{"formula": "Al2CS", "sg": "R3m", "case": "-1% uniaxial strain along [11-20]", "xc": "PBE0", "calculated band-gap energy [eV]": 2.27}
{"formula": "alpha-cristobalite-like carbon dioxide", "xc": "DFT-LDA", "electron effective mass m* [m₀]": 0.85}
{"formula": "tetragonal FeMnNi9Pt", "sg": "P4mm", "xc": "SevenNet-0 (machine-learned potential)", "lowest optical phonon frequency at Γ (imaginary shown as negative) [1/cm]": 80.00}
{"formula": "Fe3NiB4", "sg": "Pm", "case": "+2.4% biaxial strain in the (010) plane, other dimensions held", "xc": "optB88-vdW", "magnetization M [μB per atom]": 0.33}
{"formula": "rhombohedral sodium tetrafluoroantimonate", "sg": "R-3m", "xc": "r²SCAN+D3(BJ)", "remark": "doubtful: it includes the strain energy of another functional's geometry", "heat of formation [eV per atom]": -2.54}
{"formula": "rock salt yttrium monosulfide", "sg": "Fm-3m", "xc": "TPSS", "volume per atom [A^3/atom]": 21.0, "experiment": "volume 20.65 Å³/atom (diffraction)"}
{"formula": "hexagonal NbSTe", "sg": "P-6m2", "case": "shear strain of +3.6% between the [1-100] and [0001] directions", "xc": "DFT-LDA", "DOS within ~0.2 eV of EF [states/eV per atom]": 1.121}
{"formula": "Pb4SnSe5", "sg": "I4/mmm", "case": "+3% biaxial strain in the (001) plane", "xc": "DFT (PBE)", "remark": "doubtful: the gap is so narrow that the bands may be crossed or inverted", "calculated lowest direct bandgap [eV]": 0.040}
{"formula": "CuO", "sg": "P42/mmc", "case": "at 8 GPa", "xc": "DFT (PBE)", "cell length a [angstrom]": 2.875, "c-axis length [angstrom]": 5.148, "density ρ [g/cc]": 6.210, "average nearest-neighbour interatomic distance [angstrom]": 1.929, "shortest Cu–neighbor distance in the first coordination shell [angstrom]": 1.929, "distance from copper to the furthest atom in its first coordination sphere [angstrom]": 1.929, "experiment": "CuO (monoclinic, C2/c) at ambient pressure: density 6.45 g/cm³ (293 K)"}
{"formula": "trigonal BiGeSb3Te7", "sg": "P3m1", "case": "uniaxial strain ε = -1.6% along [1-100]", "xc": "GLLB-SC", "calculated lowest direct bandgap [eV]": 0.381}
{"formula": "orthorhombic Al3La2O9Y", "sg": "Cmmm", "xc": "DFT (PBE)", "heat of formation [eV per atom]": -3.27}
{"formula": "TiMoCN", "sg": "R3m", "xc": "SevenNet-l3i5 (machine-learned potential)", "elastic constant C11 [GPa]": 482.5, "elastic constant C12 [GPa]": 379.6, "elastic constant C13 [GPa]": 293.6, "elastic constant C33 [GPa]": 545.0, "elastic constant C44 [GPa]": -58.07}
{"formula": "orthorhombic Cu3Mn", "sg": "Pmmm", "xc": "RPBE", "remark": "not the ground state", "DOS within ~0.2 eV of EF [states/eV per atom]": 0.544, "⟨vF⟩ [10⁵ m/s]": 4.792, "degree of spin polarisation around EF [%]": -48.09, "largest on-site spin moment [Bohr magnetons]": 3.413}
{"formula": "orthorhombic Fe2Ni4PdPt", "sg": "Pmmm", "xc": "PET-OMat-S (machine-learned potential)", "lowest optical phonon frequency at Γ (imaginary shown as negative) [1/cm]": 109.0}
{"formula": "hexagonal AgCNS", "sg": "P6_3mc", "xc": "PET-MAD-S 1.6 (machine-learned potential)", "heat of formation [eV per atom]": 0.19, "experiment": "AgCNS (C2/c): formation enthalpy 21 kcal/mol, or 0.228 eV/atom"}
{"formula": "cubic FeGeV6", "sg": "Pm-3", "xc": "MACE-MPA-0 (machine-learned potential)", "K0 [GPa]": 159}